Computed values

| Compound | Symmetry | System | Functional | Remark | n | Linear birefringence | measured |
|---|---|---|---|---|---|---|---|
| zircon-type ZrSiO₄ | - | on the r2SCAN+rVV10 structure | r²SCAN | of the electrons alone, at long wavelengths | 1.97 | 0.0493 | refractive index 1.923 (zircon, at 589 nm, approximate), size of the birefringence 0.055 (zircon, at 589 nm) |
| Bi4O3(BO3)2 | P21/c | - | HSE06+D3 | of the electrons alone, at long wavelengths | 2.19 | 0.0354 | - |
| 6H-Ba₃ZnSb₂O₉ | - | - | RPBE | of the electrons alone, at long wavelengths | 2.08 | 0.0484 | - |
| Na2WO4 | Fd-3m | on the r2SCAN+D4 structure | r²SCAN | of the electrons alone, at long wavelengths | 1.66 | 0.000 | refractive index 1.679 (powder, at 589 nm, grain immersion) |
| BaSm₂ZnO₅ | #62 | - | r2SCAN+D3 | of the electrons alone, at long wavelengths | 2.08 | 0.0281 | - |
| sodium molybdate | #227 | - | HSE | of the electrons alone, at long wavelengths | 1.64 | 0.000 | refractive index 1.714 (powder, at 589 nm, grain immersion) |
| zinc-blende ZnS | #216 | - | r2SCANh | of the electrons alone, at long wavelengths | 2.28 | 0.000 | refractive index 2.37 (zincblende, average index); ZnS (wurtzite, P63mc): size of the birefringence 0.02 |
| MnWO4 | P2/c | - | HSE06+D3 | D3 may have made this false; of the electrons alone, at long wavelengths | 2.18 | 0.141 | refractive index 2.22 (huebnerite, at 589 nm), size of the birefringence 0.13 (hübnerite, single crystal, at 589 nm) |
| rock-salt strontium sulfide | #225 | - | r2SCANh | of the electrons alone, at long wavelengths | 2.04 | 0.000 | refractive index 2.107 (B1, at 589 nm) |
| NaCl-type sodium bromide | - | on the r2SCAN+rVV10 structure | GGA-PBEsol | on the structure from r²SCAN+rVV10, of the electrons alone, at long wavelengths | 1.72 | 0.000 | refractive index 1.6555 (rock-salt, at 486 nm) |
| bismuthinite (Bi2S3) | Pnma | - | PBE+D3 | of the electrons alone, at long wavelengths | 3.86 | 0.397 | - |
| cassiterite (tin dioxide) | - | - | PBE0 | of the electrons alone, at long wavelengths | 1.97 | 0.0932 | refractive index 1.997 (tetragonal, 293 K), size of the birefringence 0.1 (cassiterite, single crystal, at 589 nm, natural mineral) |